With r²SCAN, we obtain for rock-salt RbCl (Fm-3m) an E_coh of 3.25 eV atom⁻¹. When RbCl (Fm-3m) is measured, the cohesive energy is 3.17 eV per atom (NaCl structure).

Calculations on sulvanite-type NbCu3Se4 (r2SCAN-optimized structure) with DD-RSH-CAM with spin-orbit coupling yield a computed band gap E_g of 2.56 eV. In experiments on it, the band gap is 2.14 eV (powder, optical absorption).

Calculations on Ti3Na2O7 (P2_1/m) with r²SCAN0 (remark: the highest of several in any direction) yield a zone-center LO phonon frequency of 1005 1/cm.

Calculations on BiBa6B3S12 (P2_1/c) with HSE06 yield a computed minimum vertical gap between the valence and conduction bands of 3.51 eV.

Calculations on Na2CdSnS4 (C2) (on the r2SCAN+rVV10 structure) with TASK yield a computed band gap E_g of 3.47 eV.

With r²SCAN, Reuss's bound at 300 K, we obtain for Ta4AlC3 (P63/mmc) a bulk modulus of 240 GPa. When it is measured, the bulk modulus is 261 GPa (powder, anvil cell compression).

Calculations on Sr (Fm-3m) with rVV10 yield a length of lattice vector a of 5.943 Å. Experiment gives it a = 6.087 Å (fcc, 298 K).

With r²SCAN+rVV10, we obtain for SnF4 (I4/mmm) a formation energy of -2.67 eV atom⁻¹. Experiment gives it a formation enthalpy of -1188 kJ/mol, or -2.463 eV/atom (298.15 K).

Calculations on PbAlO4B (Pnma) with optB86b-vdW yield an isotropic shear modulus of 50.3 GPa, a Young's modulus (isotropic average) of 126 GPa, an isotropic Poisson's ratio of 0.255, a single-crystal elastic constant C11 of 87.4 GPa, a single-crystal elastic constant C12 of 36.3 GPa and a single-crystal elastic constant C13 of 88.4 GPa.

Calculations on chalcopyrite ZnGeP2 with PBE (remark: of the electrons alone, at long wavelengths) yield a refraction index of 3.50 and a birefringence Δn of 0.0531. As measured, ZnGeP2 (I-42d) has a refractive index of 3.14 (at 2300 nm) and a size of the birefringence of 0.04 (at 10600 nm).

With HSE06+D3, we obtain for ZnBr2 (I41/acd) a computed minimum vertical gap between the valence and conduction bands of 4.49 eV.

With LDA, we obtain for chalcopyrite ZnSiAs2 a formation energy of -0.18 eV atom⁻¹. When ZnSiAs2 (I-42d) is measured, the formation enthalpy is -92.9 kJ/mol.